[MACE-MPA-0 (machine-learned potential)] Mg5CdO6 (Cm): volume per atom = 12.0 A^3/atom
[PBE] GeSi₂O₆ (C222, #21), +0.5% [010] uniaxial strain: volume per atom = 15.1 A^3/atom
[PBE] ordered CoSi₀.₅Ge₀.₅ (Pmc2₁, #26), -0.8% [100] uniaxial strain: volume per atom = 12.4 A^3/atom
[PBEsol] cubic Rh₂CuO₄: volume per atom = 10.9 A^3/atom [experimental value: Rh2CuO4 (I41/amd): volume 10.76 Å³/atom (295 K, diffraction)]
[PBE] Bi₂ZnO₆ (P4₂/mnm, #136), ε_biax = +2% in the (001) plane: volume per atom = 13.8 A^3/atom
[PBEsol] BAsO₄ (P2₁, #4), at 15 gigapascals: volume per atom = 9.8 A^3/atom [experimental value: BAsO4 (P3121) at ambient pressure: volume 10.25 Å³/atom (diffraction)]
[PBEsol] Cu4ClI3 (Cm): volume per atom = 24.3 A^3/atom
[PBE] GaAl4P5 (Imm2), at 1 GPa: volume per atom = 20.7 A^3/atom
[PBE] Sn₂Ni₃Ag₂ (C2/m, #12), +0.75% [010] uniaxial strain: volume per atom = 17.7 A^3/atom
[r2SCAN] NaCl-type ScS, ε_biax = +1.5% in the (111) plane: volume per atom = 17.9 A^3/atom [experimental value: unstrained ScS (Fm-3m): volume 17.23 Å³/atom (diffraction)]
[PBE] In6PAs4Sb (Pm): volume per atom = 30.2 A^3/atom
[PET-OMat-S (machine-learned potential)] FeMgO₂ (P4/mmm, #123): volume per atom = 11.2 A^3/atom